HfSiO4 [Cmmm] (on the lattice of GeSiO4) was studied in HSEsol, where its calculated direct gap E$_{g}$,dir equals 3.522 eV. Within PBEsol0, wurtzite GaN (cell parameters taken from AlN) is found to have a calculated direct gap E$_{g}$,dir of 4.430 eV. In the lab, unstrained GaN (hexagonal, P63mc) shows a band gap of 3.4 eV. Within HSEsol, Ba$_{2}$ZrPbO$_{6}$ [#123] (cell parameters taken from Ba$_{2}$TiPbO$_{6}$) is found to have a calculated direct gap E$_{g}$,dir of 2.502 eV. α-MoO$_{3}$ [#62] was studied in PBE0@PBE, where its calculated direct gap E$_{g}$,dir equals 4.949 eV. In the lab, MoO3 (orthorhombic alpha-MoO3, Pnma) shows a smallest direct gap of 3.2 eV (nanostructure, diffuse reflectance spectroscopy). Within HSE06@PBE, Cs$_{2}$Ge$_{2}$Br$_{3}$I$_{3}$ [#8] is found to have a calculated direct gap E$_{g}$,dir of 0.854 eV. Within HSE06@PBE, B$_{4}$N$_{3}$P [#166] is found to have a calculated direct gap E$_{g}$,dir of 3.947 eV. W2SSeTe2 [P3m1] (+1.5% biaxial strain in the (0001) plane) was studied in HSE06@PBE, where its calculated direct gap E$_{g}$,dir equals 1.330 eV. Within PBE+D3(BJ), LaLuO$_{3}$ [#156] is found to have a calculated direct gap E$_{g}$,dir of 4.441 eV. As measured, LaLuO3 (Pnma) has an optical gap of 5.6 eV (at an unstated temperature, on a single crystal).